Crystal; Space group; System; Functional; Calculated band-gap energy [eV]; experimental value
BaNi2Ge2; C2/m; -; r2SCAN+rVV10; 0.0; -
Br3Lu; R-3, rhombohedral; -; r2SCAN+D4; 4.6; -
Be3Cu2Zr; Cmmm, orthorhombic; -; r²SCAN; 0.0; -
K2O9W3; P4/mmm, tetragonal; -; r²SCAN; 0.0; -
Li2O6Ti3; Cmc2_1, orthorhombic; -; r2SCAN+U; 0.6; -
Fe6Ge6Li; P6/mmm, hexagonal; -; r²SCAN; 0.0; -
chalcopyrite AlAs2In; -; -; HSE06; 1.6; -
GeP2; Pnma; start: r²SCAN; GW (G0W0 from r2SCAN); 2.1; -
BaO4RaRe; P4/nmm, tetragonal; -; r²SCAN; 1.2; -
layered Li2MnO3; C2/m; -; PBE+U; 1.9; band gap = 2.17 eV (powder, diffuse reflectance)
Pb3S4Sr; Pm-3m, cubic; -; HSE06; 0.9; -
B4Co2Cr; Immm, orthorhombic; -; PBE; 0.0; -
beta-Na2S2; P6_3/mmc, hexagonal; -; HSE06; 2.3; -
CdZn3Te4; P-4m2; -; HSE06; 2.0; -
LiRhRuSb; P4/nmm, tetragonal; nonmagnetic calculation; r²SCAN; 0.0; -
F4HSc; R3, rhombohedral; -; HSE06; 9.0; -
Li2NbV3O8; P4332; -; r2SCAN+U; 0.9; -
Li4O3; R-3m, rhombohedral; -; HSE06; 5.3; -
Na5V4O8; P-3m1; -; r²SCAN; 0.0; -
Hf3Os5SnZr; R-3m, rhombohedral; -; HSE06; 0.7; -
BeFO2Y; Cmcm, orthorhombic; -; HSE06; 6.9; -
Ra2ThTiO6; Fm-3m; -; HSE06; 4.3; -
BrLi7N2; Cmmm, orthorhombic; start: r²SCAN; GW (G0W0 from r2SCAN); 3.2; -
delafossite CuFeO2; -; -; HSE06; 1.9; band gap = 1.5 eV (p-type)
Mn4Sc4Si7; I4/mmm, tetragonal; -; r²SCAN; 0.0; -
O3SbSc; R-3, rhombohedral; -; optB86b-vdW; 3.0; -
Li2O4W-IV; C2/c, monoclinic; -; PBEsol; 3.7; Li2O4W (R-3): optical gap = 4.1 eV (direct allowed Tauc fit, UV-Vis Kubelka-Munk Tauc plot)
BGdPd2Pt; P4mm, tetragonal; -; r²SCAN; 0.0; -
ramsdellite-type O2Ti; -; -; HSE06; 4.1; O2Ti (anatase, I41/amd): band gap = 3.3 eV (298 K, stated as direct)
As2Cs2Mn4Sn; I4/mmm, tetragonal; -; r2SCAN+rVV10; 0.5; -
BaC4CsCu; R3m, rhombohedral; -; HSE06; 4.2; -
PRuSe; P2_1/c, monoclinic; -; GW (G0W0 from r2SCAN); 1.7; -